DFT results

Zn$_{5}$OSe$_{4}$ in I$\bar{4}$m2, temperature: 300, mass of: O, mass: 79.0
functional: Boltzmann equation in r2SCAN, with O's mass set to 79
average lattice thermal conductivity at room temperature (BTE, r2SCAN) with the atomic mass of one element changed: 4.53 W/(m K)
largest eigenvalue of κ$_{lat}$ (r2SCAN, phonon BTE, T = 300 K, one element's mass altered): 4.95 W/(m K)
minimum over directions of the lattice thermal conductivity κ$_{l}$ at room temperature from r2SCAN Boltzmann transport with mass substitution on one element: 3.70 W/(m K)
κ$_{lat}$ anisotropy ratio (max/min) at room temperature from the r2SCAN phonon BTE with mass substitution on a single element: 1.34
direction-averaged κ$_{L}$ at room temperature without isotope scattering (r2SCAN phonon BTE, modified atomic mass for one element): 4.59 W/(m K)
mean phonon Γ/ω at room temperature (r2SCAN BTE, atomic mass of one species altered): 2.96 %

SnCu$_{2}$BaSe$_{4}$(031) slab in Ama2
functional: r2SCAN+rVV10
remark: may be polar
surface energy per unit area: 0.6 J/m2

CuMn3Br8 in C2/m
functional: r2SCAN+rVV10
V/N: 26 Å³/atom

K3In4Bi4 in Immm, (105) surface
functional: r2SCAN+rVV10
remark: perhaps lowered by a distortion
surface energy per unit area: 0.4 J/m2

Rh2O3(II)-type In$_{2}$O$_{3}$
functional: r2SCAN with independent particles and HSE06's gap, at 589 nm
double refraction at 589 nm (if that is longer than the direct-gap wavelength): 0.014
sub-direct-gap refractive index n(589 nm): 2.13

CuLaSi in P6$_{3}$/mmc, pH: 7
functional: a Pourbaix diagram (r2SCAN, with tabulated energies of ions and oxides)
energy above the Pourbaix hull at pH = 7 and E = 1.23 V: 6.08 eV/atom
fraction of atoms, not counting oxygen and hydrogen, that pass into solution or the gas phase at pH 7 and a potential of 1.23 V: 67 %
Pilling–Bedworth ratio for the O-containing solids formed at pH 7 and 1.23 V: 0.3

ScZr6N8 in Fm-3m
functional: r²SCAN
ρ$_{calc}$: 6.25 g/cm^3
E$_{hull}$ (compound itself excluded from the hull): 28 meV/atom
atomization energy per atom: 7.00 eV/atom
density of states at the Fermi level: 0.16 per eV per atom

IrCo$_{7}$(0001) slab in P$\bar{6}$m2
functional: r²SCAN
surface energy per unit area: 2.2 J/m2

Mg2CdZnO4 in I-42m
functional: r²SCAN
K$_{0}$: 125 GPa

Pb2ZrTiO6 in I4mm
functional: r²SCAN
V/N: 14 Å³/atom

Bi$_{2}$PdZr$_{6}$ in P$\bar{6}$2m
functional: r²SCAN
formation energy from the elements: -0.5 eV/atom

Dy$_{2}$SrO$_{4}$ in Pnma
functional: r2SCAN+rVV10
formation energy from the elements: -3.7 eV/atom

InY$_{3}$S$_{6}$ in Pnnm
functional: Boltzmann equation in r2SCAN
wave-like tunneling fraction of the lattice thermal conductivity at room temperature from the Boltzmann transport equation with r2SCAN: 23.42 %
κ$_{L}$,max/κ$_{L}$,min at room temperature (r2SCAN, BTE): 2.60
minimum over directions of the r2SCAN lattice thermal conductivity (LTC) at room temperature: 1.03 W/(m K)
mean relative phonon linewidth at room temperature (BTE, r2SCAN): 2.72 %
directionally averaged lattice thermal conductivity κ$_{L}$ at room temperature from the r2SCAN phonon BTE: 1.61 W/(m K)

ordered BeTe$_{0.75}$Se$_{0.25}$ in P$\bar{4}$3m, temperature: 300, mass of: Be, mass: 24.3
functional: Boltzmann equation in r2SCAN+rVV10, with Be's mass set to 24.3
average lattice thermal conductivity at room temperature (BTE, r2SCAN) with the atomic mass of one element changed: 42.82 W/(m K)
largest eigenvalue of κ$_{lat}$ (r2SCAN, phonon BTE, T = 300 K, one element's mass altered): 42.82 W/(m K)
minimum over directions of the lattice thermal conductivity κ$_{l}$ at room temperature from r2SCAN Boltzmann transport with mass substitution on one element: 42.82 W/(m K)
κ$_{lat}$ anisotropy ratio (max/min) at room temperature from the r2SCAN phonon BTE with mass substitution on a single element: 1.00
direction-averaged κ$_{L}$ at room temperature without isotope scattering (r2SCAN phonon BTE, modified atomic mass for one element): 53.13 W/(m K)
mean phonon Γ/ω at room temperature (r2SCAN BTE, atomic mass of one species altered): 0.30 %

VIn$_{2}$O$_{5}$ in Pna2$_{1}$
functional: HSE06
phonon mean free path at 50% cumulative lattice thermal conductivity at room temperature (BTE, HSE06): 43.3 nm
τ$_{4ph}$⁻¹/τ$_{tot}$⁻¹ for heat-carrying phonons at room temperature (HSE06, Boltzmann equation): 4.2 %

Nb$_{2}$AcCsO$_{7}$ in P4/mmm
functional: r²SCAN
elastic shear modulus: 46 GPa
E: 116 GPa

L12 Rh$_{3}$Ta
functional: Ziman's formula (on r2SCAN's electron-phonon coupling, with PBEsol's spin-orbit correction)
(1/ρ)(dρ/dT) of the phonon-limited resistivity at room temperature in r2SCAN with any SOC correction: 0.371 % per K

OsNb$_{8}$(211) slab in I4/mmm
functional: r²SCAN
WF: 4.0 eV

Bi4Si3O12 in I-43d
functional: HSE06
calculated smallest direct gap: 5.40 eV
calculated band gap including spin-orbit coupling: 4.72 eV
expt.: optical gap 4.35 eV (single crystal, transmission cut-off wavelength)

BeCsSbSe$_{3}$ in P2$_{1}$/c, wavelength: 940, thickness: 600, diameter: 5, bias: 1.2, gap: HSE06, bands: hse06
functional: HSE06, with r2SCAN's spin-orbit correction
calculated absorber energy bandgap (E$_{g}$) in the photodiode: 2.76 eV

AlNb$_{6}$Sb in Pm$\bar{3}$
functional: r²SCAN
formation energy from the elements: -0.3 eV/atom

InLiGe$_{2}$Se$_{6}$(11$\bar{1}$) slab in Cc
functional: r²SCAN
surface energy per unit area: 0.2 J/m2

InSn4Te5 in R-3m
functional: r2SCAN+rVV10
formation energy from the elements: -0.3 eV/atom

AlZn$_{2}$LiSe$_{4}$(110) slab in I$\bar{4}$2m
functional: r²SCAN
surface energy per unit area: 0.5 J/m2